{"compound": "Cr", "space_group": "Im-3m", "method": "PET-OMat-S (machine-learned potential)", "mean atomic volume [Å3/atom]": 12, "experiment": "volume 11.99 Å³/atom (diffraction)"}
{"compound": "SnGeN2(010) surface", "space_group": "Ima2", "system": "7.7 Å film", "method": "HSE06@PBE", "valence band maximum below the vacuum level [eV]": 5.1}
{"compound": "In3P2As", "space_group": "P3m1", "system": "Sb_P (site 2 of 2), 1 in 8", "method": "HSE", "calculated maximum gap around the Fermi energy [eV]": 0.874, "calculated occupied-unoccupied gap [eV]": 0.874}
{"compound": "Mg2SSe(11-20) surface", "space_group": "P3m1", "system": "12.5 Å film", "method": "GGA-PBE", "calculated Eg [eV]": 3.0}
{"compound": "IrCu2Al3", "space_group": "Cmmm", "method": "r²SCAN", "average DOS within approximately ±0.2 eV of the Fermi level [states/eV per atom]": 0.221}
{"compound": "In3Ga4P5As2", "space_group": "Cm", "system": "neutral As-on-Ga antisite (site 2 of 4), 28-atom cell, from the pure elements", "method": "PET-MAD-S 1.6 (machine-learned potential)", "formation energy E_f [eV]": 2.3}
{"compound": "BaAlBTiO6", "space_group": "R3", "method": "MACE-MPA-0 (machine-learned potential)", "mean atomic volume [Å3/atom]": 13}
{"compound": "Ni3RuPt2", "space_group": "C2/m", "system": "Cu_Ni (site 1 of 2), 16.7% Cu", "method": "PW91", "average DOS within approximately ±0.4 eV of the Fermi level [states/eV per atom]": 1.471, "cell spin magnetic moment [Bohr magnetons]": 0.000, "largest atomic spin magnetic moment [Bohr magnetons]": 0.000}